Calculated properties

GaAlNP (Pmm2), +1% [100] uniaxial strain by TPSS => density of states at the Fermi level 0.018 states/eV per atom
Pt₄GeSi₃ (Pm), at 16 GPa by RPBE => density of states at the Fermi level 0.216 states/eV per atom
WTaGeSi₃ (P4mm) by LDA+SOC => density of states at the Fermi level 0.216 states/eV per atom
L12 MnNi₃ (Pm3̄m), +1% biaxial (111) strain at constant perpendicular cell length by PBE => density of states at the Fermi level 0.904 states/eV per atom, mean Fermi velocity 2.639 10⁵ m/s, spin polarisation near the Fermi level 2.70 %, largest spin moment on one atom 3.072 μB; vs observed: unstrained MnNi3 (Cu3Au type, ordered, Pm-3m): ordered moment 3.18 μB (for Mn, 298 K, neutron diffraction)
Cd5Ga3 (C2/m), on the lattice of Tl5Ga3 by PBEsol (remark: doubtful) => density of states at the Fermi level 0.420 states/eV per atom
BaSnO2Se (P4/mmm) by PBE+D3(BJ) => density of states at the Fermi level 0.205 states/eV per atom
Pb₂HfTaO₆ (Fm3̄m) by revTPSS => density of states at the Fermi level 0.436 states/eV per atom
Be₂Pb₂As₃P (R3m) by PBE => density of states at the Fermi level 0.118 states/eV per atom
Pd4FePt3 (I4/mmm), on the lattice of Ni4FePt3 by PW91 (remark: doubtful) => density of states at the Fermi level 1.024 states/eV per atom, spin polarisation near the Fermi level -13.20 %
TiVSi₂ (Cmmm) by PBEsol => density of states at the Fermi level 0.654 states/eV per atom
ReWS₂Se₂ (P6̄m2), under uniaxial strain of +2% in the [11̄00] direction, other dimensions fixed by PBE+D3(BJ) => density of states at the Fermi level 0.482 states/eV per atom, energy relative to the unstrained cell 3.724 meV/atom, uniaxial stress, positive in tension 3.481 GPa
InGaSbAs (R3m) by PBE => density of states at the Fermi level 0.107 states/eV per atom
cubic niobium carbide by WC => density of states at the Fermi level 0.376 states/eV per atom, mean Fermi velocity 8.003 10⁵ m/s
ZrSeTe (P3m1), at 2 GPa by PBE+rVV10L => density of states at the Fermi level 0.276 states/eV per atom, mean Fermi velocity 4.240 10⁵ m/s
MoWSb₂ (P3̄m1) by PW91 (remark: doubtful) => density of states at the Fermi level 0.459 states/eV per atom, mean Fermi velocity 3.855 10⁵ m/s
GdB6 (Pm-3m) by r2SCAN => density of states at the Fermi level 0.145 states/eV per atom, spin polarisation near the Fermi level -22.59 %, shear modulus (Hill average) 104.8 GPa, Young's modulus (Hill average) 263.0 GPa, elastic constant C11 488.4 GPa, elastic constant C12 23.98 GPa; vs observed: Young's modulus 209 GPa (polycrystal, 96.7% dense), C11 467 GPa (single crystal, 200 K, ultrasonic), C12 51 GPa (single crystal, 200 K, ultrasonic)
aluminum, -1.2% (110) biaxial strain by LDA => density of states at the Fermi level 0.407 states/eV per atom, mean Fermi velocity 14.40 10⁵ m/s
Ca₂TaTiO₆ (Fm3̄m), at the lattice parameters of Sr₂TaTiO₆ by PBE => density of states at the Fermi level 0.220 states/eV per atom
anti-CdI2-type tantalum hemicarbide, -2.4% (0001) biaxial strain by LDA => density of states at the Fermi level 0.233 states/eV per atom, energy relative to the unstrained cell 31.39 meV/atom, mean in-plane stress, positive in tension -16.16 GPa
Cu₂BiBr (P6̄m2) by LDA => density of states at the Fermi level 0.285 states/eV per atom, mean Fermi velocity 6.120 10⁵ m/s
ScV (R3̄m) by PBE (remark: doubtful) => density of states at the Fermi level 1.510 states/eV per atom, mean Fermi velocity 3.041 10⁵ m/s
Cs₂ZrF₄Br₂ (P4/mmm), under uniaxial strain of +2% in the [001] direction, other dimensions fixed by PBE (remark: doubtful) => density of states at the Fermi level 0.426 states/eV per atom
AuHgPb₈ (C222), +3% biaxial (010) strain at constant perpendicular cell length by vdW-DF-cx (remark: doubtful) => density of states at the Fermi level 0.508 states/eV per atom
Bi₂SbS₃ (P3̄m1) by PBE+D3(BJ) (remark: doubtful) => density of states at the Fermi level 0.524 states/eV per atom